Simulation summary

Experiment gives unstrained NaMnP (Cu2Sb type, P4/nmm) a density of 3.13 g/cm³ (measured density). We ran GGA-PBEsol on NaMnP (P4/nmm) (-1% biaxial strain in the (100) plane) and found that its lattice parameter c is 6.955 Å, its crystal density is 3.786 g cm⁻³, its mean distance to the closest neighbouring atom is 2.465 Å, its shortest Na–neighbor distance in the first coordination shell is 2.872 Å, its longest Na–X distance (X = first-shell neighbor) is 3.294 Å and its lattice strain perpendicular to the (100) planes is 0.945 %.
We ran GGA-PBE on ordered Au<sub>2</sub>Ge<sub>1.5</sub>Si<sub>1.5</sub> (#187) (remark: doubtful) and found that its lattice parameter c is 12.51 Å.
When YSc4N5 (I4/m) (-2% biaxial strain in the (110) plane) is calculated with GGA-PBEsol, the lattice parameter c is 4.475 Å, the crystal density is 4.909 g cm⁻³, the mean distance to the closest neighbouring atom is 2.195 Å, the shortest Sc–neighbor distance in the first coordination shell is 2.169 Å, the longest Sc–X distance (X = first-shell neighbor) is 2.301 Å and the lattice strain perpendicular to the (110) planes is 1.068 %.
We ran GGA-PBEsol on CuPt-ordered InGaSb2 (R3m) (-1% biaxial strain in the (11-20) plane) and found that its lattice parameter c is 21.72 Å, its crystal density is 5.702 g cm⁻³, its mean distance to the closest neighbouring atom is 2.677 Å, its shortest Sb–neighbor distance in the first coordination shell is 2.630 Å, its longest Sb–X distance (X = first-shell neighbor) is 2.800 Å and its lattice strain perpendicular to the (11-20) planes is 0.720 %.
In experiments on unstrained NiCaGeH (P4/nmm), a = 3.999, c = 7.76 Å (diffraction). When NiCaGeH (#129) (+1% biaxial strain in the (100) plane) is calculated with GGA-PBEsol, the lattice parameter c is 7.637 Å, the crystal density is 4.785 g cm⁻³, the mean distance to the closest neighbouring atom is 2.305 Å, the shortest H–neighbor distance in the first coordination shell is 2.289 Å, the longest H–X distance (X = first-shell neighbor) is 2.302 Å and the lattice strain perpendicular to the (100) planes is -0.458 %.
We ran GGA-PBEsol on MoNbTaP<sub>3</sub> (#146) (-1.6% biaxial strain in the (10-10) plane) and found that its lattice parameter c is 9.639 Å, its crystal density is 8.651 g cm⁻³, its mean distance to the closest neighbouring atom is 2.464 Å, its shortest Ta–neighbor distance in the first coordination shell is 2.470 Å, its longest Ta–X distance (X = first-shell neighbor) is 2.490 Å and its lattice strain perpendicular to the (10-10) planes is 1.597 %.
When Ir<sub>6</sub>ReV (#187) (+0.75% biaxial strain in the (10-10) plane) is calculated with GGA-PBE, the lattice parameter c is 4.410 Å, the crystal density is 19.98 g cm⁻³, the mean distance to the closest neighbouring atom is 2.712 Å, the shortest V–neighbor distance in the first coordination shell is 2.711 Å, the longest V–X distance (X = first-shell neighbor) is 2.767 Å and the lattice strain perpendicular to the (10-10) planes is -0.476 %.
When ordered In<sub>0.25</sub>Sc<sub>0.25</sub>Al<sub>0.5</sub>N (#156) (-1% biaxial strain in the (10-10) plane) is calculated with GGA-PBE, the lattice parameter c is 10.65 Å, the crystal density is 4.380 g cm⁻³, the mean distance to the closest neighbouring atom is 1.964 Å, the shortest Sc–neighbor distance in the first coordination shell is 2.044 Å, the longest Sc–X distance (X = first-shell neighbor) is 2.133 Å and the lattice strain perpendicular to the (10-10) planes is 0.826 %.
Measurements on unstrained PdSe (B34, PdS type, P42/m) find c = 6.912 Å. Measurements on unstrained PdSe (P42/m) find a density of 7.8 g/cm³. We ran GGA-PBEsol on PdSe (#84) (-2% uniaxial strain along [100]) and found that its lattice parameter c is 6.955 Å, its crystal density is 7.920 g cm⁻³, its mean distance to the closest neighbouring atom is 2.432 Å, its shortest Pd–neighbor distance in the first coordination shell is 2.424 Å, its longest Pd–X distance (X = first-shell neighbor) is 2.458 Å and its ⟨ε<sub>⊥</sub>⟩ is 0.791 %.
We ran GGA-PBEsol on ordered K<sub>0.5</sub>Rb<sub>0.5</sub>AuO<sub>2</sub> (#38) (-3% biaxial strain in the (001) plane) and found that its lattice parameter c is 12.32 Å, its crystal density is 6.095 g cm⁻³, its mean distance to the closest neighbouring atom is 2.193 Å, its shortest Rb–neighbor distance in the first coordination shell is 2.728 Å, its longest Rb–X distance (X = first-shell neighbor) is 2.856 Å and its lattice strain perpendicular to the (001) planes is 2.437 %.
When In<sub>2</sub>AlScO<sub>6</sub> (#146) (+1.2% biaxial strain in the (10-10) plane) is calculated with r²SCAN, the lattice parameter c is 14.18 Å, the crystal density is 5.768 g cm⁻³, the mean distance to the closest neighbouring atom is 1.992 Å, the shortest Sc–neighbor distance in the first coordination shell is 2.051 Å, the longest Sc–X distance (X = first-shell neighbor) is 2.239 Å and the lattice strain perpendicular to the (10-10) planes is -0.917 %.
In experiments on unstrained NbLiO3 (R3c), the density is 4.635 g/cm³ (single crystal, near-stoichiometric composition). In experiments on unstrained NbLiO3 (hexagonal, R3c), a = 5.147, c = 13.862 Å. When trigonal NbLiO<sub>3</sub> (-1.5% biaxial strain in the (10-10) plane) is calculated with GGA-PBEsol, the lattice parameter c is 13.61 Å, the crystal density is 4.767 g cm⁻³, the mean distance to the closest neighbouring atom is 1.906 Å, the shortest Li–neighbor distance in the first coordination shell is 2.007 Å, the longest Li–X distance (X = first-shell neighbor) is 2.250 Å and the lattice strain perpendicular to the (10-10) planes is 1.049 %.
In experiments on unstrained Ti2O3 (corundum type, R-3c), a = 5.148, c = 13.63 Å. In experiments on unstrained Ti2O3 (corundum, R-3c), the density is 4486 kg/m³ (calculated density). We ran GGA-PBEsol on corundum-type Ti<sub>2</sub>O<sub>3</sub> (#167) (+0.5% biaxial strain in the (10-10) plane) and found that its lattice parameter c is 13.95 Å, its crystal density is 4.660 g cm⁻³, its mean distance to the closest neighbouring atom is 2.002 Å, its shortest Ti–neighbor distance in the first coordination shell is 2.001 Å, its longest Ti–X distance (X = first-shell neighbor) is 2.060 Å and its lattice strain perpendicular to the (10-10) planes is -0.496 %.
When ordered Hf<sub>0.5</sub>Zr<sub>0.5</sub>N (#187) (+1.5% biaxial strain in the (10-10) plane) is calculated with GGA-PBEsol, the lattice parameter c is 5.494 Å, the crystal density is 10.46 g cm⁻³, the mean distance to the closest neighbouring atom is 2.252 Å, the shortest Hf–neighbor distance in the first coordination shell is 2.245 Å, the longest Hf–X distance (X = first-shell neighbor) is 2.276 Å and the lattice strain perpendicular to the (10-10) planes is -0.818 %.
When TiTaC2 (P4/mmm) (-1% uniaxial strain along [100]) is calculated with GGA-PBEsol, the lattice parameter c is 4.377 Å, the crystal density is 10.07 g cm⁻³, the mean distance to the closest neighbouring atom is 2.183 Å, the shortest Ta–neighbor distance in the first coordination shell is 2.183 Å, the longest Ta–X distance (X = first-shell neighbor) is 2.188 Å and the ⟨ε<sub>⊥</sub>⟩ is 0.220 %.
When Sc2InAlN4 (I-4m2) (+1.6% biaxial strain in the (100) plane) is calculated with GGA-PBEsol, the lattice parameter c is 8.883 Å, the crystal density is 5.343 g cm⁻³, the mean distance to the closest neighbouring atom is 2.146 Å, the shortest In–neighbor distance in the first coordination shell is 2.217 Å, the longest In–X distance (X = first-shell neighbor) is 2.282 Å and the lattice strain perpendicular to the (100) planes is -1.222 %.